Simulation summary

We ran r²SCAN+SOC on an isolated sheet of WTe2 and found that its theoretical band gap is 0.79 eV.

Measurements on unstrained BaTiO3 (Pm-3m) find a band gap of 3.41 eV (thermal gap from high-temperature equilibrium conductivity (above 600 C), conductivity minimum vs PO2). We ran GW (G₀W₀@PBE) on cubic BaTiO3 [Pm-3m] (on the lattice of PbTiO3) and found that its theoretical band gap is 3.13 eV.

When Al3In3N5P [P3m1] (biaxially strained by +1.5% in the (0001) plane, cell otherwise fixed) is calculated with r²SCAN0, the theoretical band gap is 0.65 eV.

When ZnCdCu2F8 [Cmme] is calculated with r²SCANh, the theoretical band gap is 3.72 eV.

When ScInAg2F6 [Fm-3m] is calculated with PBEsol, the theoretical band gap is 0.26 eV.

As measured, GaLiTe2 (I-42d) has a band gap of 2.41 eV (chalcopyrite, single crystal, 298 K). We ran PBEsol on chalcopyrite GaLiTe2 and found that its theoretical band gap is 1.68 eV.

We ran GLLB-SC on Zn3S2Se [Cc] and found that its theoretical band gap is 3.44 eV.

We ran r²SCAN+rVV10 on Ga3Al [I4/mmm] (at 8 GPa) and found that its theoretical band gap is 0.00 eV.

When TiLi8GeO8 [Amm2] is calculated with PBEsol+U, the theoretical band gap is 4.33 eV.

When CaPbTi2O6 [Pmm2] (-1.5% uniaxial strain along [010]) is calculated with LDA, the theoretical band gap is 2.23 eV.

In the lab, unstrained ScN (Fm-3m) shows a band gap of 0.9 eV. When ScN [Fm-3m] (-2% uniaxial strain along [111]) is calculated with rSCAN (remark: doubtful: so small a gap may close between the k-points), the theoretical band gap is 0.08 eV.

When AlGaO3 (alloy, R-3c) is measured, the band gap is 6.45 eV (film, XPS energy-loss onset). When AlGaO3 [R3c] (biaxially strained by +2.4% in the (0001) plane, cell otherwise fixed) is calculated with PBEsol, the theoretical band gap is 3.37 eV.

When GaIn4P4As [Cm] ((001) in-plane biaxial strain of -2%) is calculated with HSE06@PBE (remark: doubtful: the k-mesh, or the interpolation on it, may be too coarse), the theoretical band gap is 1.21 eV.

When TiZrCa2O6 [Fm-3m] is calculated with AM05, the theoretical band gap is 2.50 eV.

When Hg3S2Se [P3m1] (under 2 GPa) is calculated with PBE0, the theoretical band gap is 0.59 eV.

We ran HSE06@PBE on an isolated sheet of MoSe2 and found that its theoretical band gap is 2.05 eV.